DFT results

[r2SCAN] orthorhombic titanium vanadium oxide TiVO₄ (space group Pmn2₁): near-Fermi-level density of states (DOS, window half-width ≈ 0.4 eV) = 0.282 states/eV per atom, spin polarisation of the electronic states near the Fermi level = 99.88 %, largest on-site spin moment = 0.861 μ_B
[BLYP] tetragonal niobium molybdenum oxide NbMoO₄ (space group I4̄m2): net spin moment = 0.44 μ_B/atom
[CHGNet 0.3.0 (machine-learned potential)] Fe3Se4 (space group C2/m), +0.8% biaxial strain in the (010) plane: volume per atom = 16.9 A^3/atom [experimental value: unstrained Fe3Se4 (C2/m): volume 17.70 Å³/atom (diffraction)]
[PBE] hexagonal copper magnesium arsenide CuMg₄As₃ (space group P6̄m2): near-Fermi-level density of states (DOS, window half-width ≈ 0.2 eV) = 0.158 states/eV per atom
[r2SCAN] CoCl2, sheet, +1.5% uniaxial strain along a shortest lattice vector: electron affinity (EA) = 5.41 eV
[PBEsol] trigonal MoNbSSe₃ (space group P3m1), +3% biaxial strain parallel to (0001), zero out-of-plane strain: total DOS at the Fermi energy = 0.533 states/eV per atom
[WC] monoclinic hafnium titanium nitride Hf₂TiN₃ (space group C2/m), uniaxial strain ε = -1% along [001]: volume per atom = 10.8 A^3/atom
[rev-vdW-DF2] tetragonal cesium calcium tin bromide Cs₂CaSnBr₆ (space group P4/mmm), at 1 GPa: volume per atom = 37.2 A^3/atom
[RPBE] M'-YTaO4 (space group P2/c), started as Pc (remark: doubtful: it includes the strain energy of another functional's geometry): total energy with respect to the P2/c structure = -0.01 meV per atom
[mBJ] GaNO4 (space group I-4) (remark: doubtful): harmonic average of the effective mass of holes over crystal directions = 3.760 m_e
[AM05] tetragonal copper indium oxide (space group P4mm) (remark: doubtful): near-Fermi-level density of states (DOS, window half-width ≈ 0.2 eV) = 0.266 states/eV per atom, mean Fermi velocity ⟨vF⟩ = 6.070 10⁵ m/s
[PBE+D3(BJ)] hexagonal tin antimonide Sn₃Sb₄ (space group P6₃/m): volume per atom = 27.7 A^3/atom